DFT (PBEsol) gives Ir4P4Te3S (R3) (+1.5% biaxial strain in the (0001) plane) a V/N of 17.8 Å³/atom.
MACE-MPA-0 (machine-learned potential) predicts that ordered Sr0.5Ca2.5GeO (No. 139) has a V/N of 22.5 Å³/atom.
SevenNet-0 (machine-learned potential) gives GaIn2SeTe2 (No. 164) (+3% biaxial strain in the (11-20) plane) a V/N of 29.5 Å³/atom.
DFT (r2SCAN) gives ordered In0.25Ga0.75N (No. 6) a V/N of 12.4 Å³/atom.
AM05 gives YSc2InN (P4/mmm) a V/N of 18.9 Å³/atom.
hybrid DFT (HSE06) gives Al4CdN4Te (No. 160) a V/N of 14.4 Å³/atom.
PET-MAD-S 1.6 (machine-learned potential) gives CdHg3SSeTe2 (Cm) a V/N of 31.4 Å³/atom.
r2SCAN+SOC predicts that AlCNbZr (No. 187) has a V/N of 15.8 Å³/atom.
DFT (PBEsol) predicts that YNbAl4 (F-43m) has a V/N of 17.6 Å³/atom.
In experiments on RhSn2 (I4/mcm), the volume is 19.25 Å³/atom (diffraction). hybrid DFT (HSE06) predicts that RhSn2 (No. 225) has a V/N of 21.0 Å³/atom.
DFT (PBEsol) gives In2MnS2Se2 (No. 1) a V/N of 25.5 Å³/atom.
hybrid DFT (HSE06) predicts that Ti5HfCN5 (P3m1) has a V/N of 9.8 Å³/atom.